compound & symmetry & functional & volume per atom [Å3/atom] & observed \\
\hline
Na$_{2}$HgF$_{4}$ (sodium mercury fluoride) & C2/m & PET-MAD-S 1.6 (machine-learned potential) & 14.9 & - \\
BaMgGa3 & I-4m2 & r²SCAN & 23.7 & - \\
orthorhombic perovskite lanthanum indium oxide & - & LDA & 13.7 & volume = 13.97 Å³/atom (295 K, diffraction) \\
Fe$_{2}$Co intermetallic & P$\bar{3}$m1 & PET-OMat-S (machine-learned potential) & 11.5 & - \\
CsGaH$_{2}$ (cesium gallium hydride) & P2$_{1}$/m & MACE-MPA-0 (machine-learned potential) & 23.4 & - \\
ordered Ta$_{2}$NbMo$_{0.5}$W$_{0.5}$Co$_{2}$ & Amm2 & MACE-MPA-0 (machine-learned potential) & 15.2 & - \\
Ba$_{3}$MgO (barium magnesium oxide) & Pm$\bar{3}$m & WC & 33.6 & - \\
Nb$_{5}$Ni intermetallic & Cmmm & PET-OMat-S (machine-learned potential) & 17.1 & Nb5Ni (Fd-3m): volume = 16.44 Å³/atom (diffraction) \\
SrSnS$_{2}$ (strontium tin sulfide) & Cm & MACE-MPA-0 (machine-learned potential) & 27.2 & - \\
RbTlI$_{2}$ (rubidium thallium iodide) & R$\bar{3}$m & HSE06 & 48.3 & - \\
Ta$_{2}$MoCo$_{5}$ intermetallic & Pmmm & EAM (force field) & 13.0 & - \\
ordered In$_{0.75}$Ga$_{0.25}$Se$_{0.75}$S$_{0.25}$ & Pmc2$_{1}$ & r2SCAN+D3(BJ) & 27.6 & - \\